{"compound": "Na4Au2CSe", "space_group": "#38", "method": "PET-OMAD-S (machine-learned potential)", "remark": "without LO-TO splitting", "highest-frequency Γ mode without LO–TO splitting [1/cm]": 573}
{"compound": "AlN", "space_group": "F-43m", "method": "PBEsol", "Hill shear modulus [GPa]": 120.2, "VRH-averaged elastic modulus E [GPa]": 300.5, "elastic modulus C11 [GPa]": 287.1, "elastic modulus C12 [GPa]": 157.7, "elastic modulus C44 [GPa]": 181.7, "experiment": "AlN (P63mc): shear modulus = 137 GPa (ceramic, 298 K), Young's modulus = 340 GPa (ceramic, 98% AlN)"}
{"compound": "Fe2O3 (diiron trioxide)", "space_group": "#167", "system": "+1.6% biaxial strain in (0001), no Poisson relaxation", "method": "PBEsol", "remark": "doubtful: the run may have ended in a false, metastable or unconverged electronic or spin state", "mean nearest-neighbour distance [Å]": 1.903, "smallest first-neighbour distance of oxygen [Å]": 1.903, "first-shell O bond distance (max.) [Å]": 1.966}
{"compound": "BaSrRuTiO6", "space_group": "#216", "method": "PBE", "mean atomic volume [Å^3/atom]": 12.7}
{"compound": "FeMn2Ni4", "space_group": "#166", "system": "at the lattice parameters of FePt2Ni4", "method": "PBE", "calculated E_gap [eV]": 0.00}
{"compound": "NbMoGe2Si2", "space_group": "#6", "system": "biaxially strained by +1.5% in the (001) plane", "method": "PBEsol", "calculated E_gap [eV]": 0.00}
{"compound": "YSc2In3N6", "space_group": "#8", "method": "LDA", "remark": "doubtful: it includes the strain energy of another functional's geometry", "ΔEf [eV/atom]": -1.15}
{"compound": "PtNi2GeSi2", "space_group": "Pm", "method": "vdW-DF-cx", "ΔEf [eV/atom]": -0.37}
{"compound": "Cr2Se3 (chromium sesquiselenide)", "space_group": "#148", "system": "at the lattice parameters of Cr2S3", "method": "MACE-MPA-0 (machine-learned potential)", "min. optical phonon freq. at Γ (imag. as negative) [1/cm]": 98.68}
{"compound": "PtPdSn2", "space_group": "#164", "method": "optB86b-vdW", "ΔEf [eV/atom]": -0.57}
{"compound": "Au3Al2GaTe6", "space_group": "#8", "method": "PBE", "remark": "doubtful: it includes the strain energy of another functional's geometry", "ΔEf [eV/atom]": -0.21}
{"compound": "MgSiAs2 (magnesium silicon arsenide)", "space_group": "#33", "system": "at the lattice parameters of MgSiP2", "method": "HSE03", "calculated E_gap [eV]": 1.96, "experiment": "unstrained MgSiAs2 (I-42d): band gap = 1.83 eV"}
{"compound": "ScGaN2", "space_group": "#166", "system": "at the lattice parameters of ScInN2", "method": "PBE", "remark": "without LO-TO splitting", "highest-frequency Γ mode without LO–TO splitting [1/cm]": 510}
{"compound": "L12 Pd3Au", "space_group": "#221", "method": "LDA", "min. optical phonon freq. at Γ (imag. as negative) [1/cm]": 138.0}
{"compound": "Ca2ZrTiO4S2", "space_group": "I4mm", "system": "on the lattice of Pb2ZrTiO4S2", "method": "HSE06", "calculated min. direct gap [eV]": 3.403}
{"compound": "KBiF6 (potassium hexafluorobismuthate(V))", "space_group": "#132", "method": "PBEsol", "elastic modulus C11 [GPa]": 27.46, "elastic modulus C12 [GPa]": 18.16, "elastic modulus C13 [GPa]": 14.18, "elastic modulus C33 [GPa]": 21.23, "elastic modulus C44 [GPa]": -0.11}
{"compound": "antifluorite dilithium sulfide", "system": "biaxially strained by -2% in the (001) plane", "method": "CHGNet 0.3.0+D3(BJ) (machine-learned potential)", "strain-induced change in total energy [meV/atom]": 2.330, "half-trace of the in-plane stress tensor (compression negative) [GPa]": -1.389}
{"compound": "SrFe2PbO6", "space_group": "#123", "method": "AM05", "remark": "doubtful: it includes the strain energy of another functional's geometry", "ΔEf [eV/atom]": -1.66}
{"compound": "HgMg2Te3", "space_group": "#156", "method": "PET-OMat-S (machine-learned potential)", "ΔEf [eV/atom]": -0.63}
{"compound": "rock-salt ZrC", "space_group": "Fm-3m", "method": "PET-OMat-S (machine-learned potential)", "compression modulus [GPa]": 218, "experiment": "bulk modulus = 206 GPa (298 K)"}
{"compound": "La2ScRuO6", "space_group": "#123", "system": "at 3 gigapascals", "method": "PBEsol", "remark": "doubtful", "spin polarization near the Fermi level [%]": -19.15, "maximum atom-resolved spin moment [Bohr magnetons]": 0.461}
{"compound": "CdSiSb2", "space_group": "R3m", "method": "LDA", "mean atomic volume [Å^3/atom]": 29.9}
{"compound": "β-quartz silicon(IV) oxide", "system": "biaxially strained by +1% in the (0001) plane", "method": "PBEsol", "conduction-band effective mass [mₑ]": 0.52, "experiment": "SiO2 (amorphous): electron mass = 0.5 m_e (film, tunnelling effective mass, thermally grown thin oxide, Fowler-Nordheim tunnelling)"}
{"compound": "Rb4CrPtF12", "space_group": "#166", "method": "PBE", "mean atomic volume [Å^3/atom]": 18.9}